DFT results

crystal & space group & case & functional & remark & result & experiment \\
\hline
Cs₂CdSn₃Se₈ & P2₁2₁2₁ & - & HSEsol & - & formation energy -0.75 eV per atom & - \\
CsCl-type TlBr & Pm-3m & on the r2SCAN+rVV10 structure & r2SCAN0 & - & calculated least direct gap 3.41 eV & smallest direct gap 3.05 eV (optical) \\
B2 LuIr & - & - & PET-OMat (a learned potential that was trained on PBE), at its own relaxed structure and not DFT's & - & formation energy -0.97 eV per atom & formation enthalpy -171 kJ/mol, or -0.886 eV/atom (298 K, high temperature calorimetry) \\
hausmannite (Mn₃O₄) & - & - & BLYP & - & elastic constant C33 105 GPa; elastic constant C44 45.8 GPa; elastic constant C66 29.3 GPa & - \\
KB3O5 & P21/c & - & HSE06+D3 & - & formation energy -2.54 eV per atom & K2B6O10 (phase not stated): formation enthalpy -1107.4 kcal/mol (polycrystal, 298 K, solution calorimetry) \\
chalcopyrite CdSiAs2 & I-42d & on the r2SCAN structure & evGW0 & - & calculated band gap 1.55 eV & band gap 1.6 eV \\
Li2B4O7 & I41cd & - & vdW-DF-cx & - & bulk modulus 39 GPa & - \\
La4FeSb2S10 & Pbcm & - & PBE+U & - & spin moment of Fe 3.29 μB & - \\
alpha-Sr₃(PO₄)₂ & R-3m & - & BLYP & - & lattice constant a 5.526 Å; lattice constant c 20.169 Å & a = 5.378, c = 19.754 Å (diffraction) \\
Bi₂Mo₃O₁₂ & P2₁/c & - & revPBE & - & electronic permittivity 3.37 & - \\
LiSrAl3N4 & P-1 & - & PBE & - & lattice constant a 5.879 Å; lattice constant b 7.527 Å; lattice constant c 9.987 Å; cell angle α 83.65 degrees; cell angle β 76.83 degrees; cell angle γ 79.59 degrees & - \\
NaV2O5 & Pmmn & - & r2SCAN+U & - & lattice constant a 3.592 Å; lattice constant b 11.261 Å; lattice constant c 4.811 Å & a = 3.611 Å (X-ray diffraction, on the paper's own axes) \\
columbite CaNb₂O₆ & - & - & RPBE & - & static dielectric constant 23.6 & static permittivity 22.8 (298 K, component 11, at 5-500 kHz) \\
euclase (BeAlSiO₄(OH)) & - & - & r2SCAN+D3 & of the electrons alone, at long wavelengths & refractive index 1.66; birefringence 0.0196 & refractive index 1.655 (euclase, single crystal, at 589 nm, single value), size of the birefringence 0.02 (euclase, at 589 nm, natural mineral) \\
Ru₂VSi & Fm-3m & - & rev-vdW-DF2 & - & volume 12.9 Å³ per atom & - \\
kyawthuite (BiSbO₄) & C2/c & - & RPBE & - & formation energy -1.16 eV per atom & - \\
cubic perovskite CaTiO₃ & - & - & rev-vdW-DF2 & - & formation energy -3.30 eV per atom & CaTiO3 (Pnma): formation enthalpy -1661 kJ/mol (298 K, Kubaschewski's thermochemical tables) \\
gamma-CuI & - & - & PET-OMATPES (a learned potential that was trained on r2SCAN), at its own relaxed structure and not DFT's & - & formation energy -0.21 eV per atom & formation enthalpy -67.78 kJ/mol (298 K) \\
cubic Laves phase HfV₂ & - & - & MS2 & - & volume 16.0 Å³ per atom & volume 16.97 Å³/atom (diffraction) \\
D022 VAl₃ & - & - & vdW-DF-cx & - & formation energy -0.28 eV per atom & formation enthalpy -111 kJ/mol (at 298 K, by calorimetry) \\
ErCl₃ & C2/m & - & rVV10 & - & lattice constant a 6.807 Å; lattice constant b 11.736 Å; lattice constant c 6.281 Å; cell angle β 111.18 degrees & - \\
RuO2 & Pa-3 & - & optB88-vdW & - & formation energy -1.23 eV per atom & RuO2 (P42/mnm): formation enthalpy -72.8 kcal/mol (298 K) \\
rock-salt LaS & Fm-3m & - & optB88-vdW & - & bulk modulus 84 GPa & bulk modulus 89 GPa \\
Zn₂P₂S₆ & C2/m & - & BEEF-vdW & - & volume 21.8 Å³ per atom & - \\